First-principles data

Q: What does DFT-r2SCAN give for GdRhC6 (P6/mmm, #191)?
A: The ΔHf is -0.2 eV per atom.

Task: estimate the r2SCAN+D4 result for CdZn(OH)4 (P2_1, #4).
Answer: ΔHf -1.2 eV per atom

Task: estimate the r2SCAN+rVV10 result for Fe2OBr4 (C2/m).
Answer: ΔHf -0.8 eV per atom

Q: What does DFT-r2SCAN give for Al5C3N (R-3m) (no spin)?
A: The ΔHf is -0.5 eV per atom.

Q: What does r2SCAN+rVV10 give for Mg2Al2Se5 (Cc, #9)?
A: The ΔHf is -1.2 eV per atom.

Q: What does vdW-DF-cx give for bismuth monotelluride (BiTe) (P-3m1, #164)?
A: The ΔHf is -0.2 eV per atom.
Experimentally, it has a formation enthalpy of -34 kJ/mol (298 K, EMF of concentration cells).

Task: estimate the r2SCAN+U result for TlNiPO4 (Pna2_1, #33).
Answer: ΔHf -1.9 eV per atom

Q: What does r2SCAN+rVV10 give for (CNCl)4(CCl4) (P-4, #81)?
A: The ΔHf is 0.1 eV per atom.

Q: What does DFT-r2SCAN give for Cs2Cu2F9 (P4/mmm)?
A: The ΔHf is -2.0 eV per atom.

Q: What does DFT-r2SCAN give for BaAg2P4 (Fddd, #70)?
A: The ΔHf is -0.3 eV per atom.

Task: estimate the r2SCAN+U result for CsFe3O4 (I-42d).
Answer: ΔHf -1.5 eV per atom

Task: estimate the DFT-r2SCAN result for B19 MoRh.
Answer: ΔHf -0.2 eV per atom

Q: What does DFT-r2SCAN give for NaTbHf2O6 (Imm2, #44)?
A: The ΔHf is -3.5 eV per atom.

Task: estimate the DFT-r2SCAN result for La3CrN5 (I4/mcm, #140).
Answer: ΔHf -1.4 eV per atom

Task: estimate the r2SCAN+rVV10 result for BaNi2Ge2 (Cmcm, #63).
Answer: ΔHf -0.5 eV per atom

Q: What does DFT-r2SCAN give for U2FeSi (I4/mcm, #140)?
A: The ΔHf is -0.2 eV per atom.

Q: What does r2SCAN+rVV10 give for AgMnCl3 (R32)?
A: The ΔHf is -1.2 eV per atom.

Task: estimate the DFT-r2SCAN result for Li3Y2Ni2Sb3 (Imm2, #44) (spin polarisation off).
Answer: ΔHf -0.8 eV per atom

Task: estimate the DFT-PBE result for IrBe (Pm-3m, #221).
Answer: ΔHf -0.6 eV per atom

Task: estimate the r2SCANh result for lithium aluminium oxide (LiAlO2) (I-42d, #122).
Answer: ΔHf -3.0 eV per atom
When LiAlO2 (P41212) is measured, the formation enthalpy is -1190 kJ/mol (298 K, Kubaschewski's thermochemical tables).

Task: estimate the HSEsol result for wurtzite cadmium(II) selenide.
Answer: ΔHf -0.7 eV per atom
Experimentally, it has a formation enthalpy of -147.7 kJ/mol, or -0.7654 eV/atom (α, 298.15 K, second-law evaluation, Knudsen effusion vapour pressure).

Task: estimate the DFT-r2SCAN result for Pb2ZnOsO6 (C2/m, #12).
Answer: ΔHf -1.3 eV per atom

Q: What does r2SCAN+U give for Li2FeTeO6 (P1, #1)?
A: The ΔHf is -1.6 eV per atom.

Task: estimate the r2SCAN+U result for CsKCoO3 (Ama2, #40).
Answer: ΔHf -1.4 eV per atom

Q: What does DFT-PBE give for calcium monotelluride (CaTe) (P6_3/mmc, #194)?
A: The ΔHf is -1.6 eV per atom.
In experiments on CaTe (Fm-3m), the formation enthalpy is -63 kcal/mol.

Task: estimate the r2SCAN+rVV10 result for Fe2S (Pnma, #62).
Answer: ΔHf -0.1 eV per atom

Task: estimate the DFT-r2SCAN result for CaEu4Br4F6 (P-3m1, #164).
Answer: ΔHf -3.4 eV per atom

Q: What does r2SCAN+D4 give for gallaborane (GaH2(BH4)) (Cmcm, #63)?
A: The ΔHf is 0.1 eV per atom.

Q: What does r2SCAN+rVV10 give for Cs2Tl4Se3 (C2/m, #12)?
A: The ΔHf is -0.7 eV per atom.

Q: What does r2SCAN+rVV10 give for K3AgS2 (Ibam)?
A: The ΔHf is -1.0 eV per atom.

Task: estimate the r2SCAN+U result for CrSbF8 (C2/m, #12).
Answer: ΔHf -2.6 eV per atom

Q: What does PBE0 give for BaWO3(TeO3) (R3, #146)?
A: The ΔHf is -1.9 eV per atom.